Computed values

PBE+U run on LiAgFeO2 [C2/c, #15] finished: lattice constant a = 6.317 Å, lattice constant b = 9.710 Å, lattice constant c = 5.598 Å, β of the conventional cell = 115.7 °
DFT (PBE) run on CdSnTe3 [R3m, #160] finished: lattice constant a = 4.394 Å, lattice constant c = 27.70 Å, density = 6.605 g/cm³, mean distance to the nearest neighbour = 3.007 Å, shortest distance from Cd to its first shell of neighbours = 2.920 Å, longest distance from Cd to its first shell of neighbours = 3.143 Å
DFT (PBEsol) run on Pb3SnTe4 [Cmmm, #65] finished: lattice constant a = 9.064 Å, lattice constant b = 12.81 Å, lattice constant c = 4.527 Å, density = 7.900 g/cm³, mean distance to the nearest neighbour = 3.185 Å
DFT (PBEsol) run on BaFeO3 [Pm-3m, #221], spins alternating (001) planes finished: lattice constant a = 3.889 Å, density = 6.809 g/cm³, mean distance to the nearest neighbour = 2.100 Å; vs experiment: BaFeO3 (cubic perovskite, Pm-3m): a = 3.97 Å (powder); BaFeO3 (perovskite type): density = 6.303 g/cm³ (X-ray cell volume)
DFT (r2SCAN) run on kyanite (Al2SiO5), +1.5% uniaxial strain along [001] finished: lattice constant a = 5.548 Å, lattice constant b = 7.110 Å, lattice constant c = 7.967 Å, density = 3.642 g/cm³, mean distance to the nearest neighbour = 1.723 Å, shortest distance from Si to its first shell of neighbours = 1.625 Å; vs experiment: Al2SiO5 (P-1): a = 7.126, b = 7.852, c = 5.572 Å (single crystal, single-crystal X-ray diffraction, on the paper's own axes); unstrained Al2SiO5 (kyanite, P-1): density = 3.675 g/cm³ (298 K, X-ray diffraction)
rev-vdW-DF2 run on BePbSTe [R3m, #160], -1.2% uniaxial strain along [11-20] finished: lattice constant a = 3.438 Å, lattice constant c = 27.50 Å, density = 6.739 g/cm³, mean distance to the nearest neighbour = 2.371 Å, shortest distance from Pb to its first shell of neighbours = 2.820 Å, longest distance from Pb to its first shell of neighbours = 2.820 Å
PBE+D3(BJ) run on SnO [Cmc2_1, #36] finished: lattice constant a = 4.585 Å, lattice constant b = 5.146 Å, lattice constant c = 11.87 Å, density = 6.388 g/cm³, mean distance to the nearest neighbour = 2.168 Å, shortest distance from Sn to another atom = 2.167 Å; vs experiment: a = 5, b = 5.72, c = 11.12 Å (diffraction, on the paper's own axes); SnO (tetragonal, P4/nmm): density = 6.45 g/cm³ (298 K)
DFT (PBE) run on RbBa4Sb3O [I4/mcm, #140], +1% biaxial strain in the (001) plane finished: lattice constant a = 9.144 Å, lattice constant c = 16.56 Å, density = 4.874 g/cm³, mean distance to the nearest neighbour = 2.896 Å, shortest distance from O to its first shell of neighbours = 2.545 Å, longest distance from O to its first shell of neighbours = 2.545 Å; vs experiment: unstrained RbBa4Sb3O (I4/mcm): a = 8.937 Å (X-ray diffraction)
DFT (PBEsol) run on NbMoSe4, two-dimensional crystal finished: lattice constant a = 3.351 Å, lattice constant b = 5.804 Å, mean distance to the nearest neighbour = 2.538 Å, height between the outermost atoms = 3.359 Å
DFT (PBEsol) run on Cu2ZnSnS4 [I-4, #82] finished: lattice constant a = 5.376 Å, lattice constant c = 10.76 Å, density = 4.692 g/cm³, mean distance to the nearest neighbour = 2.302 Å, shortest distance from Cu to its first shell of neighbours = 2.274 Å, longest distance from Cu to its first shell of neighbours = 2.276 Å; vs experiment: a = 5.427, c = 10.848 Å (kesterite, X-ray diffraction), density = 4.6 g/cm³ (tetragonal)
DFT (PBEsol) run on ordered Ge0.5Sn0.5Si2N4 [P1, #1] finished: lattice constant a = 5.775 Å, lattice constant b = 5.803 Å, lattice constant c = 5.808 Å, density = 4.599 g/cm³, mean distance to the nearest neighbour = 1.762 Å, shortest distance from Si to its first shell of neighbours = 1.699 Å
DFT (PBEsol) run on ordered Ga0.5Al0.5N [P3m1, #156], +1% uniaxial strain along [1-100] finished: lattice constant a = 3.167 Å, lattice constant c = 5.087 Å, density = 4.717 g/cm³, mean distance to the nearest neighbour = 1.911 Å, shortest distance from Al to its first shell of neighbours = 1.899 Å, longest distance from Al to its first shell of neighbours = 1.913 Å
DFT (PBEsol) run on RhAuPb4 [I422, #97], -0.8% uniaxial strain along [110] finished: lattice constant a = 6.953 Å, lattice constant c = 5.785 Å, density = 13.40 g/cm³, mean distance to the nearest neighbour = 2.954 Å, shortest distance from Au to its first shell of neighbours = 2.892 Å, longest distance from Au to its first shell of neighbours = 2.993 Å
PBE+D3(BJ) run on ReSSe [P6_3mc, #186] finished: lattice constant a = 3.126 Å, lattice constant c = 12.60 Å, density = 9.260 g/cm³, mean distance to the nearest neighbour = 2.435 Å
DFT (PBEsol) run on C14 ZrMn2 [P6_3/mmc, #194] finished: lattice constant a = 4.857 Å, lattice constant c = 8.095 Å, density = 8.075 g/cm³, mean distance to the nearest neighbour = 2.555 Å, shortest distance from Mn to its first shell of neighbours = 2.385 Å, longest distance from Mn to its first shell of neighbours = 2.477 Å; vs experiment: a = 5.016 Å (C14, X-ray diffraction)
rVV10 run on ordered W0.5Mo0.5S1.5Se0.5 [P3m1, #156] finished: lattice constant a = 3.248 Å, lattice constant c = 25.27 Å, density = 6.545 g/cm³, mean distance to the nearest neighbour = 2.462 Å
DFT (r2SCAN) run on LaTiNO2 [Pmma, #51], at 10 GPa finished: lattice constant a = 5.532 Å, lattice constant b = 3.808 Å, lattice constant c = 5.579 Å, density = 6.578 g/cm³, mean distance to the nearest neighbour = 2.060 Å, shortest distance from O to its first shell of neighbours = 1.922 Å
DFT (PBE) run on Li2P3 [C2/m, #12] finished: lattice constant a = 5.964 Å, lattice constant b = 15.33 Å, lattice constant c = 4.531 Å, density = 1.861 g/cm³, mean distance to the nearest neighbour = 2.296 Å, β of the conventional cell = 113.1 °
DFT (PBE) run on CoMn2SnO6 [R3, #146] finished: lattice constant a = 5.184 Å, lattice constant c = 13.92 Å, density = 5.899 g/cm³, mean distance to the nearest neighbour = 2.006 Å
DFT (r2SCAN) run on Ti3MoN2 [Imm2], -2% biaxial strain in the (100) plane finished: lattice constant a = 4.257 Å, lattice constant b = 4.092 Å, lattice constant c = 8.424 Å, density = 6.055 g/cm³, mean distance to the nearest neighbour = 2.019 Å, shortest distance from Ti to its first shell of neighbours = 1.974 Å
DFT (r2SCAN) run on TaW2N3 [R32, #155], +1% biaxial strain in the (0001) plane finished: lattice constant a = 5.058 Å, lattice constant c = 8.588 Å, density = 15.46 g/cm³, mean distance to the nearest neighbour = 2.209 Å, shortest distance from N to its first shell of neighbours = 2.209 Å, longest distance from N to its first shell of neighbours = 2.216 Å
DFT (PBEsol) run on Ge2HfN4 [Cc, #9] finished: lattice constant a = 6.431 Å, lattice constant b = 9.906 Å, lattice constant c = 5.849 Å, density = 7.706 g/cm³, mean distance to the nearest neighbour = 1.858 Å, β of the conventional cell = 118.5 °
DFT (PBEsol) run on α-KHF2 [I4/mcm], -0.75% uniaxial strain along [110] finished: lattice constant a = 5.605 Å, lattice constant c = 6.756 Å, density = 2.444 g/cm³, mean distance to the nearest neighbour = 1.543 Å, shortest distance from H to its first shell of neighbours = 1.147 Å, longest distance from H to its first shell of neighbours = 1.148 Å; vs experiment: unstrained KHF2 (F5_2 type, I4/mcm): a = 5.68, c = 6.82 Å; unstrained KHF2 (I4/mcm): density = 2.37 g/cm³
DFT (PBE) run on zircon LuVO4, +3% uniaxial strain along [001] finished: lattice constant a = 7.030 Å, lattice constant c = 6.444 Å, density = 6.046 g/cm³, mean distance to the nearest neighbour = 1.812 Å, shortest distance from O to its first shell of neighbours = 1.724 Å, longest distance from O to its first shell of neighbours = 1.724 Å; vs experiment: unstrained LuVO4 (zircon type, I41/amd): a = 7.024, c = 6.232 Å, density = 6.23 g/cm³
PBE+D3(BJ) run on SnBi2Sb2Te7 [P-3m1, #164], at 1.5 GPa finished: lattice constant a = 4.309 Å, lattice constant c = 23.30 Å, density = 7.416 g/cm³, mean distance to the nearest neighbour = 3.053 Å, shortest distance from Te to its first shell of neighbours = 3.004 Å, longest distance from Te to its first shell of neighbours = 3.220 Å
DFT (PBE) run on Ga4Al4N7As [Pm], -1.6% uniaxial strain along [100] finished: lattice constant a = 5.598 Å, lattice constant b = 3.266 Å, lattice constant c = 11.00 Å, density = 4.696 g/cm³, mean distance to the nearest neighbour = 1.956 Å, shortest distance from N to its first shell of neighbours = 1.863 Å
DFT (PBE) run on wurtzite CuCl, -0.8% uniaxial strain along [1-100] finished: lattice constant a = 3.800 Å, lattice constant c = 6.333 Å, density = 4.127 g/cm³, mean distance to the nearest neighbour = 2.329 Å, shortest distance from Cu to its first shell of neighbours = 2.329 Å, longest distance from Cu to its first shell of neighbours = 2.357 Å; vs experiment: unstrained CuCl (P63mc): a = 3.91, c = 6.42 Å (high-temperature form, above 412 C); unstrained CuCl (nantokite, F-43m): density = 4.136 g/cm³ (synthetic)
PBE+U run on Cr2MnSbO6 [R3, #146] finished: lattice constant a = 5.297 Å, lattice constant c = 14.33 Å
DFT (PBE) run on HfO2 [P42/nmc], at 15 GPa finished: lattice constant a = 3.524 Å, lattice constant c = 5.053 Å, density = 11.14 g/cm³, mean distance to the nearest neighbour = 2.059 Å, shortest distance from O to its first shell of neighbours = 2.059 Å, longest distance from O to its first shell of neighbours = 2.059 Å; vs experiment: HfO2 (phase not stated) at ambient pressure: density = 10.108 g/cm³ (X-ray diffraction)
DFT (PBEsol) run on KBaZrNbO6 [F-43m, #216] finished: lattice constant a = 8.182 Å, density = 5.537 g/cm³, mean distance to the nearest neighbour = 2.184 Å
DFT (PBEsol) run on Sc2InN3 [C2/m, #12] finished: lattice constant a = 5.569 Å, lattice constant b = 9.641 Å, lattice constant c = 5.537 Å, density = 5.854 g/cm³, mean distance to the nearest neighbour = 2.235 Å, β of the conventional cell = 109.7 °
DFT (PBEsol) run on HfAl [P-6m2], +1% uniaxial strain along [1-100] finished: lattice constant a = 3.043 Å, lattice constant c = 4.813 Å, density = 8.910 g/cm³, mean distance to the nearest neighbour = 2.971 Å, shortest distance from Hf to its first shell of neighbours = 2.971 Å, longest distance from Hf to its first shell of neighbours = 3.043 Å; vs experiment: unstrained HfAl (Bf type, Cmcm): density = 8.97 g/cm³ (powder, directly measured density)